crystal; symmetry; system; lab value; theory; remark; calculated bandgap energy [eV]
D022 Pd3Nb; I4/mmm, No. 139; under +3.6% shear between [001] and [110]; -; PBE; -; 0.00
rocksalt caesium fluoride; Fm-3m, No. 225; at 2 gigapascals; CsF (rocksalt, Fm-3m) at ambient pressure: band gap 9.9 eV; GW (G₀W₀@PBE); -; 8.37
AgIrW2; Pmm2, No. 25; -; -; LDA; -; 0.00
ordered Mg0.75Zn0.25O; Pm-3m, No. 221; -; -; PBEsol; -; 2.24
SnSi7; R3m; on the lattice of GeSi7; -; GFN1-xTB (tight binding); doubtful: so small a gap may close between the k-points; 0.09
CaAl2Si2; P-3m1; -; band gap 0 eV (CaAl2Si2 type, a metal, no gap); PBE+SOC; -; 0.00
low-temperature Ir2LaSi2; -; -; Ir2LaSi2 (P4/nmm): band gap 0 eV (a metal, no gap); r2SCAN; -; 0.00
Pt2Si; I4/mmm; +2.25% shear strain between [100] and [001]; -; RPBE; -; 0.00
GeSi3; P3m1; -1.5% uniaxial strain along [0001], other dimensions held; -; GW (G₀W₀@PBE); -; 0.77
ordered Ga0.75Al0.25P; P-4m2, No. 115; -; -; LDA; -; 1.44
Ti2MoHfN4; I-4m2, No. 119; -; -; PBEsol; -; 0.00
ScMg; Pm-3m; on the lattice of ScAg; -; PBEsol; -; 0.00
K2CaC2O6; R-3m; -; -; r2SCAN; -; 5.11
rutile-type osmium(IV) oxide; -; at 7.5 gigapascals; -; PBEsol; -; 0.00
antifluorite Li2S; Fm-3m; -2% uniaxial strain along [111]; -; PBE0@PBE; -; 4.92
TiZr2B6; R-3m, No. 166; -; -; PBE; -; 0.00